Simulation summary

compound, space group, system, theory, remark, result, experimental value
tetragonal perovskite KNbO3, -, [001] axis strained uniaxially by -1.5%, r²SCAN, -, volume 13 Å³/atom, unstrained KNbO3 (P4mm): volume = 12.98 Å³/atom (diffraction)
ordered Ga0.4Al0.6N, No. 160, -, SG4, -, volume 11 Å³/atom, -
CaRuPdIn, No. 216, -, PET-OMat-S (machine-learned potential), without LO-TO splitting, highest zone-center phonon 216 cm-1, -
CoIr3Sb4Te4, No. 146, +1.2% biaxial strain parallel to (0001), HSE06, -, lowest optical phonon at the zone centre (negative if imaginary) 92.91 cm⁻¹, -
ordered In0.25Al0.5Ga0.25P0.5Sb0.5, No. 6, -, LDA, -, volume 25 Å³/atom, -
Ca2H2O2ClBr, No. 156, -, HSE06, -, calculated band gap 5.7 eV, -
ScGaAlN3, No. 107, external pressure of 5 GPa, DD-PBE0, -, calculated band gap 1.5 eV, -
TiSe2Br2, No. 12, -, r2SCAN+D3(BJ), -, lowest optical phonon at the zone centre (negative if imaginary) 59.45 cm⁻¹, -
HfRuI6, No. 162, -1.5% biaxial strain parallel to (0001), rVV10, -, volume 35 Å³/atom, -
ZnTlAlSe3Te, No. 1, -, HSE06, -, volume 28 Å³/atom, -
Cs2Li2PtO4, C2/m, -, PBEsol, -, shear modulus (Hill average) 34.21 GPa; Young's modulus (Hill average) 86.23 GPa; Poisson's ratio (Hill average) 0.260; longitudinal speed of sound in a polycrystal 3.874 km/s; transverse speed of sound in a polycrystal 2.205 km/s, -
ordered Zr0.5Ti0.5N, No. 166, -, OFR2, -, volume 11 Å³/atom, -